Computed values

Measurements on TiB (Pnma) find a = 6.12, b = 3.06, c = 4.56 Å (diffraction, on the paper's own axes). Measurements on unstrained TiB (orthorhombic, Pnma) find a density of 4.56 g/cm³ (theoretical density).
Q: What does r2SCAN meta-GGA give for B27-TiB (+4.5% [100] uniaxial strain)?
A: The lattice parameter a is 6.379 Å, the b-axis length is 3.031 Å, the lattice parameter c is 4.513 Å, the density ρ is 4.468 g/cm3, the mean nearest-neighbor separation is 2.089 Å and the minimum first-shell coordination distance d$_{min}$ of B is 1.808 Å.